| compound | symmetry | system | theory | remark | result | experiment |
|---|---|---|---|---|---|---|
| AlInP2 | No. 8 | - | HSE03 | doubtful: it includes the strain energy of another functional's geometry | energy relative to the composition-weighted average of InP and AlP in their P63mc forms 4.679 meV/atom | - |
| YZnPO | No. 166 | - | DFT-PBE | doubtful: it includes the strain energy of another functional's geometry | E_form -1.91 eV per atom | - |
| NbNiAl2 (100) surface | No. 119 | 7.5 Å film | DFT-r2SCAN | - | density of electronic states g(E) within roughly 0.2 eV on either side of the Fermi level 0.821 states/eV per atom | - |
| NbTiAl10 | No. 149 | - | DFT-PBE | - | density of electronic states g(E) within roughly 0.4 eV on either side of the Fermi level 0.603 states/eV per atom | - |
| Sc3Al2N5 | No. 166 | V_{Al} (q = 0), 40-atom cell | DFT-PBE | - | average outward relaxation of the first-neighbor shell around the defect 0.115 Å; maximum host-atom displacement 0.117 Å | - |
| TiCl3 | - | Sn substituting for Ti in a sheet, 25% Sn | RPBE | - | valence band maximum below the vacuum level 5.29 eV | - |
| ScNbSi | No. 69 | Al_{Si}, 12.5% Al | AM05 | - | density of electronic states g(E) within roughly 0.4 eV on either side of the Fermi level 0.693 states/eV per atom | - |
| TlBiF4 | No. 113 | - | DFT-PBE | - | atomic volume 22.6 A^3/atom | - |
| alpha-lithium metaaluminate (11-20) surface | - | 4.2 Å film | DFT-PBE | doubtful: it includes the strain energy of another functional's geometry | E_surf 2.14 J m⁻² | - |
| VMnSi4 | C2/m | (100) surface, 7.5 Å film | MACE-MPA-0 (machine-learned potential) | - | E_surf 1.53 J m⁻² | - |
| Ge3Si5 | No. 8 | - | DFT-PBE | - | harmonic average of the effective mass of holes over crystal directions 0.152 m0 | - |
| Ge3Sn3Si2 | No. 8 | - | DFT-PBE | - | G_Hill 35.25 GPa; E_Hill 85.96 GPa; ω_max(Γ) of the simulation cell 350.9 cm⁻¹; energy relative to the composition-weighted average of Ge3Si5 and Ge3Sn5 in their Cm forms 75.50 meV/atom | - |
| KSrCO3F | No. 38 | Bi_{Sr}, under +2% of biaxial strain in the (11-20) plane, 1 in 4 | HSE03 | - | calculated maximum bandgap in the neighbourhood of the Fermi energy 3.078 eV; calculated energy gap between occupied and unoccupied states 1.566 eV; net spin magnetic moment per cell 1 Bohr magnetons; maximum site-projected spin moment 0.590 Bohr magnetons | undoped KSrCO3F (P-6m2): optical gap = 6.36 eV (single crystal, UV transmission cut-off wavelength) |
| InGaAlAs3 (010) surface | No. 44 | 4.2 Å film | DFT (LDA) | - | valence band maximum below the vacuum level 5.39 eV | - |
| In2PBr | Pmn21 | Cl substituting for Br, 1 in 8 | PBE+D3(BJ) | - | a 3.849 Å; b 11.06 Å; lattice constant c 5.487 Å; ⟨d⟩ from the doped site to its 2 NNs 2.630 Å; change in average atomic volume -1.287 % | - |
| beta-YDS | - | - | DFT-PBE | - | G_Hill 59.82 GPa; E_Hill 156.8 GPa; ν (Hill average) 0.311; longitudinal sound speed in the polycrystalline material 7.455 km s⁻¹; aggregate shear-wave velocity V_S 3.907 km s⁻¹; Debye temperature Θ_D from the average sound velocity 548.7 K | shear modulus = 65 GPa, Young's modulus = 188 GPa (beta (type C), ceramic, 300 K, nanoindentation), Poisson's ratio = 0.32 |
| IrCo | - | slab cut parallel to the (001) plane, about 9 Å thick ({311} on the underlying cubic axes), with Ru for the outermost Ir | DFT-PBEsol | doubtful | density of electronic states g(E) within roughly 0.2 eV on either side of the Fermi level 1.536 states/eV per atom | - |
| orthorhombic zinc germanium dinitride (100) surface | - | 8.2 Å film | HSE06@PBE | - | valence band maximum below the vacuum level 6.43 eV | - |
| InGaN2 | Pmn21 | (100) surface, 6.8 Å film | PBE+D3(BJ) | - | calculated energy band gap 0.89 eV | In0.5Ga0.5N (alloy, wurtzite, P63mc): band gap = 1.75 eV (film, 295 K, optical absorption) |
| GeSSe | - | S_{Se} (q = 0) in a sheet, 36-atom cell, from the pure elements | SCAN | doubtful: it includes the strain energy of another functional's geometry | defect formation energy -0.31 eV | - |
| gallium(III) arsenide | - | slab cut parallel to the (110) plane, about 8 Å thick, with N for the outermost As | revPBE | - | valence band maximum below the vacuum level 4.68 eV | - |
| TiPBr | - | V_{Br} (q = 0) in a sheet, 36-atom cell | DFT-PBEsol | doubtful | workfunction 4.15 eV | - |
| BiSb3Te6 | Pm | sheet, 1 layer | DFT (LDA) | - | valence band maximum below the vacuum level 5.26 eV | - |
| rutile MgF2 | P42/mnm | (001) surface, 7.7 Å film | DFT-PBE | - | E_surf 0.98 J m⁻² | - |
| iron palladium (10-10) surface | No. 194 | 9.3 Å film | DFT-PBEsol | - | density of electronic states g(E) within roughly 0.2 eV on either side of the Fermi level 0.812 states/eV per atom; spin polarisation near the Fermi level -61.96 %; maximum site-projected spin moment 2.972 Bohr magnetons | - |
| Fe7Co | No. 229 | Au_{Co}, 1 in 4 | DFT-PBE | - | density of electronic states g(E) within roughly 0.4 eV on either side of the Fermi level 0.787 states/eV per atom; spin polarisation near the Fermi level -6.31 %; maximum site-projected spin moment 2.531 Bohr magnetons | - |
| ε-FeSi-type nickel monosilicide (001) surface | - | 11.2 Å film | r²SCAN+rVV10 | - | workfunction 4.84 eV | NiSi (Pnma): work function = 4.84 eV |
| VW3Ge2Si6 | C2/m | (100) surface, 11.8 Å film | DFT-PBEsol | - | workfunction 4.51 eV | - |
| bismuth selenide iodide (010) surface | No. 62 | 6.3 Å film | RPBE | doubtful: it includes the strain energy of another functional's geometry | E_surf 0.21 J m⁻² | - |
| dichromium trisulfide | No. 148 | B_{i} (q = 0), 30-atom cell, Cr-rich | SCAN | doubtful: it includes the strain energy of another functional's geometry | defect formation energy 3.14 eV | - |
| ZrCoBi | No. 216 | - | SCAN | doubtful: it includes the strain energy of another functional's geometry | E_form -0.51 eV per atom | - |
| K2GeF6 | P-3m1 | (10-10) surface, 4.9 Å film | HSE06@PBE | - | calculated energy band gap 8.06 eV | - |